First-principles data

As measured, LiO (P63/mmc) has an optical gap of 3.0 eV (powder, 295 K, UV/Vis diffuse reflectance). When hexagonal lithium peroxide (space group P6_3/mmc) is calculated with DD-PBE0, the calculated largest energy gap near the Fermi level is 5.955 eV and the calculated E_gap (HOMO-LUMO) is 5.955 eV.

When a neutral missing Li atom in lithium orthotantalate (Li3TaO4) (space group I-43m) (32-atom cell, from the pure elements) is calculated with DFT-PBEsol, the formation energy is 5.0 eV.

We ran DFT (r2SCAN) on the (100) facet of barium copper oxide (Ba2CuO3) (space group Immm) (7.5 Å film) and found that its electron work function is 2.0 eV.

We ran DFT (r2SCAN) on a Si-on-Ge substitution in barium magnesium silver germanide (BaMg2AgGe) (space group I4mm) (1 in 5) and found that its substitution energy E_sub is 0.4 eV.

When MgV2O6 (space group C2/m) is calculated with GW (G0W0 from r²SCAN), the calculated largest energy gap near the Fermi level is 4.886 eV and the calculated E_gap (HOMO-LUMO) is 4.886 eV.

When a Cd3SSeTe(10-10) slab (space group P6_3mc) (11.3 Å film) is calculated with PET-OMAD-S (machine-learned potential), the E_surf is 0.2 J/m2.

We ran DFT-PBEsol on a neutral missing Sb atom in AlGaNSb (space group Cc) (40-atom cell) (remark: doubtful) and found that its cell spin magnetic moment is 0.401 Bohr magnetons and its largest on-site spin moment is 0.037 Bohr magnetons.

When the (100) facet of cadmium zinc sulfide (Cd3Zn2S5) (space group C2) (4.5 Å film) is calculated with r²SCAN+D4, the EA is 4.0 eV.

When Zn substituting for Ni (site 4 of 4) in RhCoNi4Al6 (space group Pmm2) (1 in 8) is calculated with HSE12s, the electronic density of states near the Fermi level (within about 0.4 eV) is 0.208 states/eV per atom, the spin polarisation near the Fermi level is 4.79 %, the cell spin magnetic moment is 5.017 Bohr magnetons and the largest on-site spin moment is 1.675 Bohr magnetons.

We ran r²SCAN+D3(BJ) on a neutral missing W atom in MoWSSe3 (space group P2_1/m) (24-atom cell, from the pure elements) and found that its formation energy is 5.0 eV.

We ran DFT-PBEsol on Ga2CuAsS2 (space group I-4m2) and found that its median photon energy of the optical transitions is 3.829 eV.

We ran rVV10 on Cu3PSe4 (space group P-43m) and found that its electronic density of states near the Fermi level (within about 0.4 eV) is 0.390 states/eV per atom.

When a SiGe(110) slab (space group Fmmm) (12.7 Å film, hydrogen-capped) is calculated with HSEsol, the EA is 3.6 eV.

We ran MS1 on a GaRbPH(11-20) slab (space group P3m1) (5.9 Å film) and found that its EA is 1.9 eV.

When a neutral Ru-on-Pt antisite in intermetallic Ru2PtAg (space group Cm) (36-atom cell) is calculated with DFT (r2SCAN), the electronic density of states near the Fermi level (within about 0.4 eV) is 0.852 states/eV per atom.

We ran DFT (r2SCAN) on Al4Rb3KAs4O2 (space group P1) and found that its atomic volume is 24 Å^3/atom.

We ran DFT-PBEsol on a neutral Co-on-Fe antisite in iron cobalt germanide (Fe2Co3Ge) (space group P-3m1) (36-atom cell) (remark: doubtful) and found that its electronic density of states near the Fermi level (within about 0.4 eV) is 0.911 states/eV per atom and its spin polarisation near the Fermi level is -53.77 %.

When an intermetallic MnFe3PtNi3(010) slab (space group Imm2) (9.0 Å film) is calculated with hybrid DFT (HSE06), the electronic density of states near the Fermi level (within about 0.2 eV) is 0.272 states/eV per atom, the spin polarisation near the Fermi level is -14.14 % and the largest on-site spin moment is 4.403 Bohr magnetons.

We ran hybrid DFT (HSE06) on a ZnPb3STe3(010) slab (space group Amm2) (11.8 Å film) and found that its calculated VBM–CBM gap is 1.6 eV.

When the (11-20) facet of thallium hexafluoroarsenate (TlAsF6) (space group R-3) (7.6 Å film) is calculated with hybrid DFT (HSE06), the EA is 3.2 eV.

When the (11-20) surface of CoAg2Cu (space group R3m) (5.4 Å film) is calculated with DFT (r2SCAN), the electron work function is 4.2 eV.

When a neutral missing Se atom (site 1 of 3) in Ge4Se3Te (space group Pm) (32-atom cell, from the pure elements) is calculated with rev-vdW-DF2, the formation energy is 2.3 eV.

When intermetallic Ta5Pd (space group P-1) is calculated with DFT (r2SCAN), the electronic density of states near the Fermi level (within about 0.4 eV) is 0.723 states/eV per atom.

When an intermetallic ZrNbMn2(110) slab (space group P4/mmm) (8.7 Å film) is calculated with DFT-PBEsol, the E_surf is 2.4 J/m2.